DFT results

compound & symmetry & system & functional & V/N [Å3/atom] & experimental value \\
\hline
Mo2P3 & P-6m2 & - & vdW-DF & 16.5 & - \\
Rb$_{2}$Sb$_{2}$STe$_{3}$ & #1 & - & LDA & 36.4 & - \\
GaZn$_{2}$Ti$_{3}$ & #65 & - & LDA & 14.5 & - \\
In$_{3}$AgLa$_{2}$ & #156 & at 3 GPa & r2SCAN+SOC & 26.5 & - \\
Cd$_{2}$Li$_{2}$PSb & #160 & - & TM & 21.2 & - \\
HfPdAgAl & F-43m & - & r2SCAN+SOC & 16.9 & - \\
Cd$_{2}$MgS$_{3}$ & #164 & - & PBEsol & 19.0 & - \\
InFe$_{2}$MoN & #123 & - & r2SCAN & 12.8 & - \\
Pt$_{5}$Ti & #65 & - & EAM (force field) & 15.3 & - \\
ordered Sn$_{0.2}$Ge$_{0.8}$ & #160 & - & r2SCAN & 25.2 & - \\
ordered Hg$_{0.2}$Cd$_{0.8}$Se & #160 & - & PBEsol & 28.3 & - \\
CaSb$_{2}$O$_{6}$ & #12 & - & PBEsol & 14.1 & CaSb2O6 (P-31m): volume 13.27 Å³/atom (294 K, diffraction) \\
TaLuN$_{2}$O & #46 & - & r2SCAN & 12.2 & - \\
PdNiGe & P4/nmm & +0.5% uniaxial strain along [110] & PBEsol & 13.3 & - \\
KIF2 & P63/mmc & +1.5% biaxial strain in the (10-10) plane & LDA+SOC & 23.7 & - \\
In2AlAs3 & Cm & - & rev-vdW-DF2 & 22.6 & - \\
InBiO$_{3}$ & #8 & - & r2SCAN & 16.2 & InBiO3 (Pna21): volume 13.99 Å³/atom (diffraction) \\
ordered Ga$_{0.5}$Al$_{0.5}$As & #156 & +1.5% biaxial strain in the (0001) plane & PBEsol & 23.3 & - \\
NiAs-type NbS & - & - & r2SCAN & 15.6 & volume 15.42 Å³/atom (diffraction) \\
Nb$_{2}$PdS$_{4}$Se$_{2}$ & #12 & +0.5% uniaxial strain along [010] & HSE06+D3(BJ) & 18.7 & - \\
Ga$_{2}$CuAg & #25 & - & r2SCAN & 15.3 & - \\
AuMoZr$_{2}$ & #225 & - & MACE-MPA-0 (machine-learned potential) & 18.9 & - \\
TaTl$_{2}$RbO$_{4}$ & #8 & - & SevenNet-l3i5 (machine-learned potential) & 23.9 & - \\
WZnAl2 & I-4m2 & - & HSE06 & 14.6 & - \\